Ga3AlN4 (Amm2), +1% uniaxial strain along [010] / PBEsol (remark: without LO-TO splitting) / highest optical phonon frequency at Γ: 689 cm⁻¹
β-brass (ZnCu) (Pm-3m) / PET-OMat-S (machine-learned potential) (remark: without LO-TO splitting) / highest optical phonon frequency at Γ: 195 cm⁻¹
TiO2 (Pnma) / PBEsol (remark: without LO-TO splitting) / highest optical phonon frequency at Γ: 1007 cm⁻¹; vs observed: TiO2 (rutile, P42/mnm): highest zone-centre phonon = 826 cm⁻¹ (B2g, highest Raman-active mode)
GaAlP2 (Cm), +0.8% biaxial strain in the (001) plane / PBEsol (remark: without LO-TO splitting) / highest optical phonon frequency at Γ: 432 cm⁻¹
NbP (I41md), +0.75% biaxial strain in the (100) plane / PBE (remark: without LO-TO splitting) / highest optical phonon frequency at Γ: 380 cm⁻¹; vs observed: unstrained NbP (non-centrosymmetric body-centred tetragonal (NbAs type), I41md): highest zone-centre phonon = 389.2 cm⁻¹ (single crystal, 300 K, polarized micro-Raman)
Ge-IV, at 1 GPa / GFN1-xTB (tight binding) (remark: without LO-TO splitting) / highest optical phonon frequency at Γ: 229 cm⁻¹; vs observed: Ge (diamond, Fd-3m) at ambient pressure: highest zone-centre phonon = 300.7 cm⁻¹ (single crystal, 298 K, Raman scattering)
δ-YH2 / PBEsol (remark: without LO-TO splitting) / highest optical phonon frequency at Γ: 1120 cm⁻¹
stannite-type Cu2HgSiTe4 / LDA (remark: without LO-TO splitting) / highest optical phonon frequency at Γ: 356 cm⁻¹
PdSeS (P21/c) / rev-vdW-DF2 (remark: without LO-TO splitting) / highest optical phonon frequency at Γ: 408 cm⁻¹
CoNi3 (P4/mmm) / EAM (force field) (remark: without LO-TO splitting) / highest optical phonon frequency at Γ: 287 cm⁻¹
In4AuSb5 (Cm) / PET-OMat-S (machine-learned potential) (remark: without LO-TO splitting) / highest optical phonon frequency at Γ: 159 cm⁻¹
ScAlO3 (Cm) / PBEsol (remark: without LO-TO splitting) / highest optical phonon frequency at Γ: 784 cm⁻¹
Bi2Te2S, 2D sheet / r2SCAN (remark: without LO-TO splitting) / highest optical phonon frequency at Γ: 228 cm⁻¹
MgCoTi2O6 (R3) / PET-OMat-S (machine-learned potential) (remark: without LO-TO splitting) / highest optical phonon frequency at Γ: 679 cm⁻¹
In2AlSbAs2 (I-4m2), -3% biaxial strain in the (001) plane, other dimensions held / PBE (remark: without LO-TO splitting) / highest optical phonon frequency at Γ: 340 cm⁻¹
KBr, 2D sheet / PBEsol (remark: without LO-TO splitting) / highest optical phonon frequency at Γ: 129 cm⁻¹
WS2, 2D sheet, +1.6% biaxial strain in its plane / WC (remark: without LO-TO splitting) / highest optical phonon frequency at Γ: 427 cm⁻¹
BiVC2 (P63mc), +1.2% biaxial strain in the (0001) plane / SevenNet-0+D3(BJ) (machine-learned potential) (remark: doubtful: it relaxed to a cell whose proportions differ from the given one's by over 8%; without LO-TO splitting) / highest optical phonon frequency at Γ: 805 cm⁻¹
HfSnO4 (Cmmm), +4.5% shear strain between [010] and [001] / PBEsol (remark: without LO-TO splitting) / highest optical phonon frequency at Γ: 762 cm⁻¹
CaLa2Zr (P-3m1) / PET-OMAD-S (machine-learned potential) (remark: without LO-TO splitting) / highest optical phonon frequency at Γ: 132 cm⁻¹
TiMnO4 (Cmmm) / PBE (remark: without LO-TO splitting) / highest optical phonon frequency at Γ: 766 cm⁻¹
Cs2TeCl6 (Fm-3m), on the lattice of Rb2TeCl6 / r2SCAN (remark: without LO-TO splitting) / highest optical phonon frequency at Γ: 290 cm⁻¹; vs observed: unstrained Cs2TeCl6 (Fm-3m): highest zone-centre phonon = 289 cm⁻¹ (single crystal, Raman)
Zn3NCl3 (Pm-3m) / PET-OMat-S (machine-learned potential) (remark: without LO-TO splitting) / highest optical phonon frequency at Γ: 287 cm⁻¹
CGeSi14 (P-42m) / PBE (remark: without LO-TO splitting) / highest optical phonon frequency at Γ: 603 cm⁻¹
HfCrFe2 (P4/mmm), -3.6% uniaxial strain along [001] / PW91 (remark: without LO-TO splitting) / highest optical phonon frequency at Γ: 285 cm⁻¹
hcp Ag / SevenNet-l3i5 (machine-learned potential) (remark: without LO-TO splitting) / highest optical phonon frequency at Γ: 150 cm⁻¹
Cd4S3Se (P3m1) / PBE (remark: without LO-TO splitting) / highest optical phonon frequency at Γ: 278 cm⁻¹
Sn3GeC2 (Imm2) / PBE (remark: without LO-TO splitting) / highest optical phonon frequency at Γ: 617 cm⁻¹
SnPbO2 (P4mm) / LDA (remark: without LO-TO splitting) / highest optical phonon frequency at Γ: 449 cm⁻¹
rock salt SnSe, +0.75% uniaxial strain along [001] / PBEsol (remark: without LO-TO splitting) / highest optical phonon frequency at Γ: 38 cm⁻¹
2H-GaSb / LDA (remark: without LO-TO splitting) / highest optical phonon frequency at Γ: 228 cm⁻¹; vs observed: GaSb (zinc blende, F-43m): highest zone-centre phonon = 225.6 cm⁻¹ (Raman scattering)
TaNiGa2 (I4/mmm) / SevenNet-l3i5 (machine-learned potential) (remark: without LO-TO splitting) / highest optical phonon frequency at Γ: 198 cm⁻¹